| crystal | space group | case | functional | remark | result | measured |
|---|---|---|---|---|---|---|
| LiAg | - | (110) film, about 13 Å thick, with Zr for the outermost Li | DFT-PBEsol | doubtful | near-Fermi-level density of states (DOS, window half-width ≈ 0.2 eV) 0.621 states/eV per atom | - |
| monoclinic NiCu | C2/m, monoclinic | - | DFT-PBEsol | - | magnetic moment per atom 0.11 Bohr magnetons per atom | - |
| tetragonal Ti₂TaAl₅ | P4/mmm, tetragonal | point defect V_Ta×, 32-atom cell, from the pure elements | DFT-PBEsol | - | ΔE_f 1.65 eV | - |
| trigonal ordered InP₀.₅As₀.₅ | P3m1, trigonal | (11-20) facet, 4.2 Å film | BLYP | - | electron affinity χ 3.33 eV | - |
| trigonal In₂Ga₂SSe₃ | P3m1, trigonal | point defect P_S, 1 in 4 | PBE+D3(BJ) | - | energy of substitution 1.51 eV | - |
| rhombohedral InCu₃O₂ | R-3m, rhombohedral | - | DFT-PBE | - | near-Fermi-level density of states (DOS, window half-width ≈ 0.4 eV) 0.104 states/eV per atom | - |
| hexagonal ZrWC₂ | P-6m2, hexagonal | (11-20) facet, 6.1 Å film | DFT-PBEsol | - | work function φ 3.51 eV | - |
| monoclinic ZrO₂ | P2₁/c, monoclinic | - | DFT-PBEsol | - | lattice parameter a 5.116 Å; lattice parameter b 5.201 Å; lattice parameter c 5.284 Å; mass density 5.905 g/cm³; mean nearest-neighbor separation 2.078 Å; angle between the a and c axes of the conventional cell 99.59 degrees | a = 5.147, b = 5.204, c = 5.313 Å (X-ray powder diffraction, on the paper's own axes), density 5.89 g/cm³ (monoclinic, 298 K) |
| orthorhombic Li₄AlTaO₆ | Amm2, orthorhombic | (010) facet, 5.2 Å film | PBE0@PBE | - | calculated minimum direct band gap 6.018 eV | - |
| trigonal ordered Sn₀.₂₅Ge₀.₃₇₅Si₀.₃₇₅ | P3m1, trigonal | - | DFT (LDA) | - | lattice parameter a 4.064 Å; lattice parameter c 13.32 Å | - |
| CdI2-type GeI₂ | - | freestanding sheet, 3 layers | rev-vdW-DF2 | - | mean nearest-neighbor separation 3.014 Å; geometric thickness (center to center of the outermost atoms) 17.32 Å; mean layer spacing 6.897 Å | - |
| tetragonal Ba₂LaCu₂TaO₈ | P4/mmm, tetragonal | - | DFT-PBE | - | lattice parameter a 4.005 Å; lattice parameter c 12.25 Å | a = 3.967, c = 12.052 Å (diffraction) |
| LiGaS2 | Pna21 | (110) surface, 10.1 Å film | DFT (LDA) | - | ionization energy 5.42 eV | - |
| monoclinic Hf₄AuCu | C2/m, monoclinic | (100) facet, 22.9 Å film | revPBE | - | work function φ 3.21 eV | - |
| Sr2CoNiO5 | P4/mmm | - | SevenNet-0 (machine-learned potential) | - | compression modulus 99 GPa | - |
| hexagonal ordered W₀.₂₅Mo₀.₇₅Te₂ | P-6m2, hexagonal | point defect Sb_Te (site 2 of 4), 12.5% Sb | rev-vdW-DF2 | - | lattice parameter a 3.511 Å; lattice parameter c 28.05 Å; average distance from the dopant site to its 3 nearest neighbors 2.797 Å; volumetric strain based on volume per atom -1.699 % | - |
| monoclinic Li₂HfO₃ | C2/c, monoclinic | (010) facet, 4.5 Å film | DFT-PBEsol | - | electron affinity χ 2.65 eV | - |
| orthorhombic ordered W₀.₅Mo₀.₅Si₂ | Cmme, orthorhombic | point defect W_Mo×, 36-atom cell, from the pure elements | DFT-r2SCAN | doubtful: it includes the strain energy of another functional's geometry | ΔE_f 0.48 eV | - |
| monoclinic Li₃Cd₃Ag₆Sn₄ | Cm, monoclinic | - | PET-MAD-S 1.6 (machine-learned potential) | - | compression modulus 56 GPa | - |
| monoclinic CaLa₅ | C2/m, monoclinic | (010) facet, 7.5 Å film | DFT-PBE | - | work function φ 2.79 eV | - |
| monoclinic Pd₂Ni₃ | C2/m, monoclinic | - | PET-OMat-S (machine-learned potential) | - | compression modulus 182 GPa | - |
| rhombohedral WSSe | R3m, rhombohedral | freestanding sheet, 1 layer | DFT (LDA) | doubtful | electron affinity χ 4.26 eV | - |
| rhombohedral Hf₂Zr₃Al | R32, rhombohedral | point defect Ta_Hf, 1 in 8 | DFT-PBE | - | near-Fermi-level density of states (DOS, window half-width ≈ 0.4 eV) 0.897 states/eV per atom | - |
| PtS | - | (101)-oriented film, about 9 Å thick, with O for the outermost S | DFT-PBEsol | - | calculated bandgap energy 0.27 eV | - |